Computed values

At the r2SCAN+rVV10 level, Cd2Zn2TeSe3 in C2 shows a formation energy from the elements of -0.7 eV atom⁻¹.
According to DFT-r2SCAN, scheelite-type LiLuF4 has a mean Li on-site force constant of 73 N/m, a mean Lu on-site force constant of 287 N/m and a mean F on-site force constant of 115 N/m.
According to DFT-r2SCAN, KMgCl3 in P4/mbm has an electron Fröhlich parameter α_e of 4.13, an electron polaron binding energy of 122 meV, an effective mass of the electron polaron of 1.1 m_0, a hole–LO-phonon Fröhlich coupling α_h of 8.62 and an average LO phonon energy of 28 meV.
At the DFT-r2SCAN level, Na2PdCl4 in P4/ncc shows a root-mean-square displacement of Na along one axis at 0 K of 0.077 angstrom, a root-mean-square displacement of Pd along one axis at 0 K of 0.045 angstrom and a root-mean-square displacement of Cl along one axis at 0 K of 0.063 angstrom.
According to DFT-r2SCAN, CdSiN2 in Pna2_1 (at 300 K) has a median heat-carrier MFP of 420 nm, a median group velocity of heat-carrying phonons of 3.7 km/s and a median phonon scattering time for heat-carrying modes of 100 ps.
According to r2SCAN and PBEsol+U, UFe4P12 in Im-3 has a static relative permittivity of 34.
At the DFT-r2SCAN level, CaPd2Al3 in P6/mmm shows a λ of 0.35, a relative contribution of the three lowest phonon branches to λ of 11 %, a superconducting transition temperature of 0.00 K, a superconducting critical temperature T_c (anisotropic calculation) of 0.12 K, a γ (with electron-phonon mass enhancement) of 7.3 mJ/(K² mol of formula units) and a spin-summed Fermi-level DOS of 0.38 per eV per atom.
At the DFT-r2SCAN level, BiCuMo2O8 in P1 shows a strongest infrared line wavenumber of 718 1/cm, an infrared intensity I_IR of the strongest IR-active phonon of 4327 km/mol, a ΣI_IR of 16644 km/mol and a largest ω_LO among the polar modes of 870 1/cm.
When V3S4 (C2/m) is measured, the volume is 15.62 Å³/atom (diffraction). According to DFT-r2SCAN, V3S4 in C2/m has a V/N of 17 Å3/atom.
At the r2SCAN+rVV10 level, Tl2TeI2Cl4 in I4/m shows a root-mean-square displacement of Tl along one axis at 0 K of 0.054 angstrom, a root-mean-square displacement of Te along one axis at 0 K of 0.042 angstrom, a root-mean-square displacement of I along one axis at 0 K of 0.050 angstrom and a root-mean-square displacement of Cl along one axis at 0 K of 0.070 angstrom.
According to DFT-r2SCAN, Zr6ON in R32 has a Drude plasma energy of 2.0 eV, an rms Fermi velocity √⟨v_F²⟩ of 0.19 ×10⁶ m/s, an ω_log of 20 meV, a ħω̄_2 of 25 meV, an Eliashberg function moment 2∫ω α²F(ω) dω of 330 meV² and an energy below which phonons contribute 50% of the EPC constant λ of 20 meV.
At the DFT-r2SCAN level, BaSrAl4O8 in Imm2 (at 600 K) shows a κ_ph of 2.3 W/mK, a lattice thermal conductivity without isotope scattering of 2.3 W/mK, a lattice thermal conductivity κ_L for 100 nm grains of 2.0 W/mK, a lattice thermal diffusivity of 0.85 mm²/s, a volumetric heat capacity at constant volume of 2.68 MJ/(m³ K) and an anharmonic phonon linewidth as a percentage of phonon frequency (weighted by heat capacity) of 3.7.
According to DFT-r2SCAN, Sc6WO12 in R-3 has a directionally averaged linear thermal expansion coefficient α_L at 1000 K of 9.1 ppm/K and a directionally averaged linear thermal expansion coefficient α_L at 1300 K of 9.2 ppm/K.
At the DFT-r2SCAN level, Zn4B6O12S in I-43m shows a root-mean-square displacement of Zn along one axis at 298 K of 0.072 angstrom, a root-mean-square displacement of B along one axis at 298 K of 0.061 angstrom, a root-mean-square displacement of O along one axis at 298 K of 0.067 angstrom and a root-mean-square displacement of S along one axis at 298 K of 0.073 angstrom.
At the DFT-r2SCAN level, BaCuInF7 in C2/c (remark: without LO-TO splitting) shows a highest optical phonon frequency at Γ of 520 1/cm.
According to r2SCAN + spin-orbit coupling, holes in SrHfF6 in P21/c (remark: The holes are so heavy that they may hop rather than move in bands, which the calculation assumes) has a thermoelectric power at 300 K and a carrier density of 1e+18 cm⁻³ of 823 uV/K, a thermoelectric power at 300 K and a carrier density of 1e+19 cm⁻³ of 625 uV/K, a thermoelectric power at 300 K and a carrier density of 1e+20 cm⁻³ of 426 uV/K and a thermoelectric power at 300 K and a carrier density of 1e+21 cm⁻³ of 227 uV/K.
At the r2SCAN+rVV10 and r2SCAN level, ZnAl2Te3Se in P1 shows a strongest infrared line wavenumber of 282 1/cm, an infrared intensity I_IR of the strongest IR-active phonon of 460 km/mol, a ΣI_IR of 1887 km/mol and a largest ω_LO among the polar modes of 361 1/cm.
At the DFT-r2SCAN level, Mg2CdSeS2 in Cmc21 shows a Mg rms vibrational amplitude per axis at 0 K of 6.0 pm, a Mg rms vibrational amplitude per axis at 300 K of 11.6 pm, a S rms vibrational amplitude per axis at 0 K of 5.4 pm, a S rms vibrational amplitude per axis at 300 K of 10.9 pm, a Se rms vibrational amplitude per axis at 0 K of 4.5 pm and a Se rms vibrational amplitude per axis at 300 K of 11.3 pm.
At the HSE06 + spin-orbit coupling level, hole transport in Sr2ZnTeO6 in C2/m shows a (PF/τ)_max (300 K) of 26 ×10¹⁰ W/(m K² s), a (PF/τ)_max (600 K) of 47 ×10¹⁰ W/(m K² s) and a (PF/τ)_max (900 K) of 53 ×10¹⁰ W/(m K² s).
According to DFT-r2SCAN, SrS3 in P-42_1m (at 300 K) has a median heat-carrier MFP of 14 nm, a median group velocity of heat-carrying phonons of 2.6 km/s and a median phonon scattering time for heat-carrying modes of 4.6 ps.
According to r2SCAN + spin-orbit coupling, hole transport in AgMgGaSe3 in Cm (remark: The undoped crystal's own electrons and holes change the coefficient by 10 μV/K or more up to 10¹⁹ per cm³ at 900 K, and the second set's often at heavier doping and lower temperature too. Those values hang on the gap, and on giving electrons and holes the same relaxation time. r2SCAN usually makes a gap too narrow. HSE06 gives these bands a gap of 1.30 eV) has a thermoelectric power at 600 K and a carrier density of 1e+18 cm⁻³ of 651 uV/K, a thermoelectric power at 600 K and a carrier density of 1e+19 cm⁻³ of 456 uV/K, a thermoelectric power at 600 K and a carrier density of 1e+20 cm⁻³ of 259 uV/K and a thermoelectric power at 600 K and a carrier density of 1e+21 cm⁻³ of 79 uV/K.
According to DFT-r2SCAN, ZrF4 in P42/m (at 300 K) has a third-order anharmonic force in classically sampled thermal configurations as a percent of the harmonic force of 15, a percent 4-phonon contribution to τ⁻¹ of heat-carrying phonons of 6 and a tunnelling contribution as a percentage of thermal conductivity of 17.
According to DFT-r2SCAN, K7Ta(SO4)6 in R-3 has a strongest infrared line wavenumber of 836 1/cm, an infrared intensity I_IR of the strongest IR-active phonon of 6151 km/mol, a ΣI_IR of 24332 km/mol and a largest ω_LO among the polar modes of 1266 1/cm.
According to r2SCAN+rVV10, LaAgSnTe3 in P2_1/m has a calculated minimum direct energy gap of 1.13 eV and a calculated E_g^SOC of 0.92 eV.